Task: estimate the HSE06@PBE result for the (0001) α-quartz SiO2 surface (9.1 Å film).
Answer: calculated smallest valence-to-conduction band gap at the same k-point 5.703 eV
Experiment gives bulk SiO2 (P42/mnm) an optical gap of 8.75 eV (single crystal, 290 K, optical absorption threshold).

Q: What does GGA-PBEsol give for K4ZnAs2 (space group R-3m)?
A: The calculated smallest valence-to-conduction band gap at the same k-point is 0.851 eV.

Task: estimate the HSEsol result for the (11-20) GaAlN2 surface (space group R3m) (9.4 Å film).
Answer: calculated smallest valence-to-conduction band gap at the same k-point 3.395 eV

Task: estimate the GGA-PBEsol result for GaAlB2N4 (space group P3m1).
Answer: calculated smallest valence-to-conduction band gap at the same k-point 3.752 eV

Task: estimate the HSE06@PBE result for the (010) Al2B3P5 surface (space group Cm) (5.1 Å film).
Answer: calculated smallest valence-to-conduction band gap at the same k-point 0.850 eV

Q: What does r²SCAN+D3(BJ) give for the (010) BaSe2 surface (space group C2/c) (12.0 Å film)?
A: The calculated smallest valence-to-conduction band gap at the same k-point is 0.974 eV.

Task: estimate the HSE result for the (10-10) hexagonal-diamond Ge surface (13.9 Å film, hydrogen-capped).
Answer: calculated smallest valence-to-conduction band gap at the same k-point 1.256 eV

Task: estimate the GGA-PBEsol result for Mg4ZnO5 (space group I4/m).
Answer: calculated smallest valence-to-conduction band gap at the same k-point 3.843 eV

Q: What does HSE06@PBE give for a two-dimensional (2D) nanosheet of Sn4Se3S5 (space group Cm) (1 layer)?
A: The calculated smallest valence-to-conduction band gap at the same k-point is 1.696 eV.
In experiments on bulk SnS1.25Se0.75 (alloy, P-3m1), the optical gap is 1.71 eV (300 K, piezoreflectance).

Q: What does revPBE give for ZrO2 (space group P42/nmc)?
A: The calculated smallest valence-to-conduction band gap at the same k-point is 4.157 eV.
In the lab, ZrO2 (tetragonal, P42/nmc) shows a smallest direct gap of 5.87 eV (film, nanostructure, 5 nm layers in Al2O3 nanolaminate, Al2O3 absorption subtracted, optical transmission and reflection).

Task: estimate the LDA result for a two-dimensional (2D) nanosheet of PbBr2 (space group Cmce) (3 layers).
Answer: calculated smallest valence-to-conduction band gap at the same k-point 2.475 eV
Experimentally, bulk PbBr2 (Pnma) has a band gap of 4.23 eV (from exciton spectrum).

Q: What does HSE06@PBE give for WMoS2Te2 (space group Cm)?
A: The calculated smallest valence-to-conduction band gap at the same k-point is 1.371 eV.